r2SCAN meta-GGA predicts that cubic Ir4Sc3PaSb4 (space group P-43m) has a density of 10.29 g/cm³, an energy above competing phases of -2 meV/atom, a cohesive energy of 5.73 eV/atom and a states at Fermi level of 0.68 per eV per atom. r2SCAN meta-GGA gives monoclinic BeB2C2 (space group Cc) a shear modulus of 144 GPa and a Young's modulus of 343 GPa. r2SCAN+U gives trigonal Fe2NiSiO6 (space group P-3) an energy of formation of -2.00 eV/atom. r2SCAN meta-GGA gives monoclinic Cr2Y2C3 (space group C2/m) a bulk modulus of 131 GPa. r2SCAN meta-GGA predicts that BaSrCrRuO6 (space group P63mc) has a largest atomic moment of 2.06 μB and a magnetisation of 0.00 T. r2SCAN+rVV10 gives monoclinic HfAl2Te5 (space group P2_1/m) a density of 5.58 g/cm³, an energy above competing phases of 19 meV/atom, a cohesive energy of 4.01 eV/atom and a states at Fermi level of 0.12 per eV per atom. r2SCAN+rVV10 predicts that YScTe3 (space group Cmcm) has a density of 5.85 g/cm³, a cohesive energy of 4.75 eV/atom and a states at Fermi level of 0.022 per eV per atom. When AlFe3 (Fm-3m) is measured, the formation enthalpy is -78 kJ/mol (assessed experimental data). r2SCAN meta-GGA gives cubic AlFe3 (space group Pm-3n) an energy of formation of -0.11 eV/atom. r2SCAN meta-GGA predicts that tetragonal Fe2BaGeSe6 (space group P4/mbm) has a largest atomic moment of 3.36 μB, a magnetisation of 0.00 T and a lead of parallel spins over the best other order of -374 meV per magnetic atom. r2SCAN+rVV10 predicts that monoclinic CrZn2S4 (space group C2/m) has a calculated least direct gap of 1.53 eV. r2SCAN meta-GGA predicts that YIn(BO3)2 (space group R-3) has a density of 4.77 g/cm³, an energy above competing phases of 15 meV/atom and a cohesive energy of 6.41 eV/atom. r2SCAN meta-GGA gives orthorhombic InPd4Mn3 (space group Pmma) a net moment of 0.00 μB/atom. r2SCAN meta-GGA predicts that monoclinic MoAu2O4 (space group P2/c) has a net moment of 0.00 μB/atom. derived from the RPA on formation and cohesion (on r2SCAN's orbitals) gives tetragonal Ti4CaO9 (space group P4/n) a formation energy per O atom by the RPA of -4.93 eV. r2SCAN meta-GGA gives tetragonal Co3VTi2H5 (space group P4/nmm) (remark: the magnetic order is undecided) a net moment of 0.50 μB/atom. Experimentally, TiO2 (P42/mnm) has a volume of 10.39 Å³/atom (diffraction). r2SCAN meta-GGA gives TiO2-II (space group Pbcn) a volume of 10.2 Å³/atom. r2SCAN+rVV10 gives InSiPS2 (space group P21212) a net moment of 0.00 μB/atom. the RPA on formation and cohesion (on r2SCAN's orbitals) gives Y3In2 (space group P4/mbm) a cohesive energy by the RPA of 4.00 eV per atom. r2SCAN meta-GGA predicts that the (100) surface plane of cubic Ga6LiAs9 (space group F-43m) has a surface energy of 0.55 J/m2. r2SCAN meta-GGA gives Ca2YFe6P6 (space group I4/mmm) a net moment of 0.00 μB/atom. r2SCAN meta-GGA gives monoclinic MnGeO4 (space group P2/c) a bulk modulus of 250 GPa. r2SCAN meta-GGA gives Co3Ge (space group Cmcm) a largest atomic moment of 1.98 μB, a magnetisation of 1.08 T, a size of the spin polarisation at Fermi level of 33 % and a lead of parallel spins over the best other order of 40 meV per magnetic atom. HSE06+D3 predicts that Li4MnTe3 (space group P-3m1) has a calculated least direct gap of 2.33 eV, a density of 4.24 g/cm³ and an energy above competing phases of 50 meV/atom. r2SCAN+rVV10 gives Mg2Ga2PN5 (space group Pc) a net moment of 0.00 μB/atom. r2SCAN+U+rVV10 predicts that tetragonal VCu2NaO4 (space group I-42m) has a shear modulus of 22 GPa and a Young's modulus of 62 GPa. r2SCAN+rVV10 predicts that monoclinic Ru2OBr2Cl4 (space group C2/m) has an energy of formation of -0.73 eV/atom. r2SCAN meta-GGA predicts that Ti3MnC4 (space group Cmmm) has a bulk modulus of 257 GPa. r2SCAN meta-GGA gives monoclinic Mo3HfO6 (space group C2/m) a density of 7.31 g/cm³, an energy above competing phases of 116 meV/atom, a cohesive energy of 6.32 eV/atom and a states at Fermi level of 0.11 per eV per atom. r2SCAN+rVV10 predicts that orthorhombic BiInHgTe (space group Cmmm) has a calculated band gap of 0.00 eV. r2SCAN+rVV10 predicts that Pd2SnRuTe6 (space group Pm) has a net moment of 0.00 μB/atom. r2SCAN+U predicts that tetragonal Mn13O24P2 (space group I-4c2) has a volume of 10.7 Å³/atom. r2SCAN meta-GGA predicts that trigonal GaB (space group P-3) has a density of 5.07 g/cm³, an energy above competing phases of 248 meV/atom, a cohesive energy of 4.27 eV/atom and a states at Fermi level of 0.27 per eV per atom.